Computed values

vdW-DF-cx run on Rb4ZnHgCl8 in Pm (remark: doubtful) finished: directional harmonic mean hole mass ⟨1/mh*⟩⁻¹ = 1.193 m_0
PBE+U run on Gd5Ni9As4P3 in P-6 finished: formation energy = -0.84 eV atom⁻¹
PBE+D3(BJ) run on InGaSe2 in P-6m2 finished: cell length a = 3.896 Å, lattice constant c = 16.39 Å, ρ_calc = 5.280 g/cm3, nearest-neighbor distance averaged over all atoms = 2.557 Å
DFT-LDA run on trigonal selenium finished: directional harmonic mean hole mass ⟨1/mh*⟩⁻¹ = 0.361 m_0; vs experiment: hole mass 1.4 m_e (trigonal, density-of-states)
rev-vdW-DF2 run on YSc3Al2N6 in Cm finished: formation energy = -1.75 eV atom⁻¹
DFT (PBEsol) run on hexagonal hafnium diboride finished: near-Fermi-level density of states (DOS, window half-width ≈ 0.2 eV) = 0.099 states/eV per atom, G_VRH = 257.4 GPa, E_VRH = 583.8 GPa, c11 = 627.4 GPa, c12 = 65.67 GPa, c13 = 134.3 GPa; vs experiment: shear modulus 223 GPa (ceramic), Young's modulus 500 GPa (AlB2 type)
HSE06@PBE run on MgZnO2 in P3m1, +1.5% biaxial strain in the (0001) plane finished: calculated minimum vertical band gap = 3.053 eV; vs experiment: MgZnO2 (alloy, P63mc): band gap 4.5 eV (film)
PET-MAD-S 1.6 (machine-learned potential) run on Te2MoO9 in Cmmm finished: average volume per atom = 14.6 Å³/atom
TPSS run on HfTi3Si8 in C222 (remark: doubtful: it includes the strain energy of another functional's geometry) finished: formation energy = -0.59 eV atom⁻¹
PET-OMat-S (machine-learned potential) run on AlVO3 in R3c finished: average volume per atom = 9.7 Å³/atom
GFN1-xTB (tight binding) run on GeSi5N8 in Pm, -1.2% uniaxial strain along [001] finished: average volume per atom = 11.5 Å³/atom
HSE06@PBE run on CaH12O6Br2 in P321 finished: calculated minimum vertical band gap = 5.479 eV
PBE0@PBE run on NaLiTa2O6 in R3, +3% uniaxial strain along [1-100] finished: calculated minimum vertical band gap = 5.769 eV
SevenNet-l3i5 (machine-learned potential) run on CdCuW2O8 in P2 (remark: without LO-TO splitting) finished: highest-frequency Γ mode without LO–TO splitting = 820 1/cm
DFT (PBE) run on AlAg in R-3m finished: shear sound speed (polycrystalline) = 1.792 km/s, elastic Debye temperature θD = 234.7 K
DFT (PBEsol) run on Ti4NbN5 in I4/mmm finished: ρ_calc = 6.152 g/cm3, nearest-neighbor distance averaged over all atoms = 2.088 Å, cell length a = 3.005 Å, lattice constant c = 21.19 Å, average of the 6 shortest interatomic distances from the Ti site = 2.118 Å